DFT results

When PtNi3GeSi3 (space group Pm) is calculated with MACE-MPA-0 (machine-learned potential), the volume is 13.3 Å³ per atom. We ran PBEsol on Fe2PtPd (space group Pmm2) (FM spin arrangement) and found that its energy of formation is -0.11 eV per atom. When 10H-zinc sulphide is calculated with PBEsol+D3(BJ), the hole mass (harmonic mean over directions) is 0.399 m_e. As measured, ZnS (phase not stated) has a hole mass of 0.58 m_e. When fluorite-type stannic oxide is calculated with PBE, the volume is 11.7 Å³ per atom. In the lab, SnO2 (P42/mnm) shows a volume of 11.92 Å³/atom (diffraction).